First-principles data

## alpha-magnesium dihydride in P42/mnm, under uniaxial strain of +0.5% in the [110] direction
DFT-PBEsol results
calculated smallest direct gap: 4.377 eV

## RuSe2 in Pa-3
DFT-PBEsol results
calculated smallest direct gap: 0.545 eV

## chalcopyrite lithium indium ditelluride in I-42d
DFT-PBEsol results
calculated smallest direct gap: 1.458 eV
experimental value: band gap = 1.46 eV (chalcopyrite)

## NaMgAs in P4/nmm
rSCAN results
calculated smallest direct gap: 1.648 eV

## cubic boron monophosphide
GW (G0W0@PBE) results
calculated smallest direct gap: 4.342 eV
experimental value: BP (F-43m): smallest direct gap = 4.25 eV (film, photo- and electroreflectance)

## zinc-blende boron monoarsenide, under uniaxial strain of +1.2% in the [111] direction
HSE06@PBE results
calculated smallest direct gap: 3.885 eV
experimental value: unstrained BAs (zinc blende, F-43m): smallest direct gap = 4.12 eV (300 K, spectroscopic ellipsometry)

## wurtzite AlN in P63mc, +2% biaxial strain in the (0001) plane
HSE06@PBE results
calculated smallest direct gap: 5.108 eV
experimental value: unstrained AlN (wurtzite, P63mc): band gap = 6.2 eV (300 K, direct)

## calcite-type aluminium orthoborate
GLLB-SC results
calculated smallest direct gap: 10.09 eV

## LaAlO3 in P-6m2
HSEsol results
calculated smallest direct gap: 3.551 eV
experimental value: LaAlO3 (perovskite, R-3c): band gap = 5.6 eV

## CdSnS2 in P-4m2
MS2 results
calculated smallest direct gap: 1.018 eV

## wurtzite magnesium selenide, +2% biaxial (0001) strain at constant perpendicular cell length
GLLB-SC results
calculated smallest direct gap: 4.705 eV
experimental value: unstrained MgSe (zinc blende, F-43m): band gap = 4.05 eV (300 K)

## In2N4ScY in P4mm
mBJ results
calculated smallest direct gap: 1.643 eV

## La2S3 in P-3m1
DFT-PBE results
calculated smallest direct gap: 2.143 eV
experimental value: La2S3 (γ, Th3P4-defect structure, I-43d): optical gap = 2.8 eV

## GeO4Sn in Cmmm
DFT (LDA) results
calculated smallest direct gap: 0.886 eV

## Sb2SrZn2 in P-3m1, lattice parameters set to CaZn2Sb2 values
DFT (r2SCAN) results
remark: doubtful: the gap is so narrow that the bands may be crossed or inverted
calculated smallest direct gap: 0.070 eV
experimental value: unstrained Sb2SrZn2 (P-3m1): band gap = 0.27 eV (polycrystal, thermal gap from the Seebeck maximum)

## zinc-blende AlAs in F-43m, +1.6% uniaxial strain along [001]
HSE06@PBE results
calculated smallest direct gap: 2.684 eV
experimental value: unstrained AlAs (zincblende, F-43m): smallest direct gap = 3.03 eV (300 K, excitonic gap, high impurity content, photoluminescence)

## BeS2Zn in P3m1, under uniaxial strain of +3% in the [0001] direction, other dimensions fixed
HSE06@PBE results
calculated smallest direct gap: 4.117 eV

## wurtzite carborundum
HSE06@PBE results
calculated smallest direct gap: 5.075 eV
experimental value: SiC (3C, F-43m): smallest direct gap = 6.0 eV (298 K)

## sinoite (disilicon dinitride oxide)
PBE0 results
calculated smallest direct gap: 7.280 eV

## AlN2Y in P3m1, lattice parameters set to InAlN2 values
HSE06@PBE results
calculated smallest direct gap: 3.892 eV

## disodium oxide in Fm-3m
DFT (r2SCAN) results
calculated smallest direct gap: 2.586 eV

## GaAl2P3 in P3m1
PBEsol+D3(BJ) results
calculated smallest direct gap: 2.158 eV

## Al2AsInP2 in I-4m2, lattice parameters set to InAl2P2Sb values
HSE06@PBE results
calculated smallest direct gap: 1.978 eV

## hafnon (hafnium orthosilicate)
DFT-PBEsol results
calculated smallest direct gap: 5.835 eV

## NaCl-type calcium monoselenide, under uniaxial strain of +2% in the [001] direction
DFT-PBE results
calculated smallest direct gap: 2.967 eV
experimental value: unstrained CaSe (Fm-3m): smallest direct gap = 4.9 eV

## LiBGeO4 in I-4, at 1.5 GPa
HSE06@PBE results
calculated smallest direct gap: 6.970 eV

## MgO in Fm-3m, +4.5% shear strain between [001] and [110]
DFT (LDA) results
calculated smallest direct gap: 4.433 eV
experimental value: unstrained MgO (Fm-3m): band gap = 8.0 eV (probably optical gap)

## antifluorite dimagnesium silicide
LAK results
calculated smallest direct gap: 2.813 eV
experimental value: smallest direct gap = 2.17 eV (roughly, at 77 K, by reflectivity)

## GaAlN2 in P3m1
optB88-vdW results
calculated smallest direct gap: 2.814 eV

## AlBP2 in P-4m2, -1% uniaxial strain along [100]
PBE0 results
calculated smallest direct gap: 2.176 eV

## GeSi4Sn in I-4m2, (001) in-plane biaxial strain of +4.5%
TASK results
remark: doubtful: the gap is so narrow that the bands may be crossed or inverted
calculated smallest direct gap: 0.058 eV

## perovskite caesium cadmium fluoride
rSCAN results
calculated smallest direct gap: 5.377 eV